{"compound": "Ra2S", "space_group": "P-3m1", "method": "r²SCAN+D4", "cell volume per atom [Å³/atom]": 49.3}
{"compound": "MoRb2S4", "space_group": "Pnma", "method": "r²SCAN+rVV10", "cell volume per atom [Å³/atom]": 29.5, "experiment": "volume 30.18 Å³/atom (293 K, diffraction)"}
{"compound": "Hf3In2S6", "space_group": "P-31m", "method": "r²SCAN", "cell volume per atom [Å³/atom]": 24.3}
{"compound": "Mo8PbBa23O48", "space_group": "P-1", "method": "r²SCANh", "cell volume per atom [Å³/atom]": 16.7}
{"compound": "Sm2BaO4", "space_group": "Pnma", "method": "HSE", "cell volume per atom [Å³/atom]": 16.5}
{"compound": "Mg8Cd8Sn16P31N", "space_group": "P1", "method": "HSEsol", "cell volume per atom [Å³/atom]": 24.2}
{"compound": "CoMnO4", "space_group": "Pmm2", "method": "r²SCAN+U+rVV10", "cell volume per atom [Å³/atom]": 9.8}
{"compound": "Al7Th6CsGe2Si9", "space_group": "P-6m2", "method": "r²SCAN", "cell volume per atom [Å³/atom]": 22.4}
{"compound": "NbAlN2", "space_group": "P63/mmc", "method": "r²SCANh", "cell volume per atom [Å³/atom]": 9.4}
{"compound": "ScAl31N32", "space_group": "P-43m", "method": "r²SCAN", "cell volume per atom [Å³/atom]": 10.6}
{"compound": "PtAgO3", "space_group": "P-1", "method": "r²SCAN", "cell volume per atom [Å³/atom]": 12.7}
{"compound": "rutile FeO2", "method": "r²SCAN", "cell volume per atom [Å³/atom]": 9.8, "experiment": "FeO2 (P1): volume 14.21 Å³/atom (diffraction)"}
{"compound": "Hf6BaN9", "space_group": "R-3", "method": "r²SCAN", "cell volume per atom [Å³/atom]": 15.7}
{"compound": "Sc2Te3", "space_group": "C2/m", "method": "r²SCAN+rVV10", "cell volume per atom [Å³/atom]": 29.8, "experiment": "Sc2Te3 (Fddd): volume 29.41 Å³/atom (298 K, diffraction)"}
{"compound": "BaKCsO2", "space_group": "P212121", "method": "HSE06+D3", "cell volume per atom [Å³/atom]": 24.4}
{"compound": "Ag2CdSiTe3S", "space_group": "Cm", "method": "HSE06+D3", "cell volume per atom [Å³/atom]": 27.5}
{"compound": "MoZnN2", "space_group": "P63mc", "method": "r²SCAN", "cell volume per atom [Å³/atom]": 10.4}
{"compound": "TiHfPbBaO6", "space_group": "R3m", "method": "r²SCAN", "cell volume per atom [Å³/atom]": 13.5}
{"compound": "TlCdTi9B16", "space_group": "P3m1", "method": "r²SCAN", "cell volume per atom [Å³/atom]": 9.8}
{"compound": "orthorhombic perovskite HgKF3", "method": "r²SCAN", "cell volume per atom [Å³/atom]": 17.2, "experiment": "HgKF3 (Cmmm): volume 17.15 Å³/atom (diffraction)"}
{"compound": "Zr8O2N7", "space_group": "P3m1", "method": "r²SCAN", "cell volume per atom [Å³/atom]": 12.2}
{"compound": "PtGe5As2", "space_group": "P-1", "method": "r²SCAN+rVV10", "cell volume per atom [Å³/atom]": 20.1}
{"compound": "ScTaO4", "space_group": "I41md", "method": "r²SCAN", "cell volume per atom [Å³/atom]": 11.9}
{"compound": "In2SnO5", "space_group": "Pnma", "method": "HSE", "cell volume per atom [Å³/atom]": 12.5}